DFT (PBEsol) predicts that Li2BaI4 (space group P-42m) has an electron effective mass of 0.36 m0.
DFT (PBE) gives BiAu2SbS4 (space group Cc, No. 9) (+1% uniaxial strain along [001]) a longest center-to-vertex distance in the Bi coordination polyhedron of 2.908 Å and a mean transverse strain ε_trans of -0.262 %.
RPBE predicts that AlGa3Mn4 (space group Pmmm, No. 47) (on the lattice of Ti4Ga3Al) has a net spin moment of 1.65 μ_B/atom.
DFT (PBEsol) gives SnSiO4 (space group C2/m, No. 12) (-1% biaxial strain in the (100) plane) a volume per atom of 18.9 Å³/atom.
DFT-LDA predicts that ZnMg2O3 (space group P3m1, No. 156) (+1.6% biaxial strain in the (0001) plane, other dimensions held) has an electron effective mass of 0.32 m0.
DFT (PBEsol) gives CuCoAl (space group Pmmm) a density ρ of 6.030 g cm⁻³, a mean nearest-neighbor separation of 2.369 Å, an a-axis lattice constant of 2.640 Å, a unit-cell parameter b of 3.908 Å, a cell parameter along the c axis of 3.989 Å and a mean bond length between the Co site and its 10 nearest neighbours of 2.428 Å.
DFT (r2SCAN) predicts that Li3CaMnN3 (space group R-3) has a theoretical energy gap of 1.45 eV. As measured, it has a band gap of 1.19 eV (powder, diffuse reflectance).
DFT (PBE) predicts that TiZr3O6Te2 (space group Pm, No. 6) has a volume per atom of 17.3 Å³/atom.
DFT-LDA gives Mg3Cd5Te8 (space group Amm2) (Amm2 order with 38% unlike pairs) an E_f of -0.50 eV per atom.
DFT (PBEsol) gives Pb2LuAsO6 (space group P4/mmm, No. 123) a volume per atom of 13.4 Å³/atom.
DFT (PBEsol) predicts that ZnCd2MgS4 (space group P3m1, No. 156) has a theoretical direct gap E_g,dir of 1.466 eV.
DFT (PBE) gives Pt3Pd3CoMn (space group Pmm2, No. 25) a volume per atom of 14.8 Å³/atom.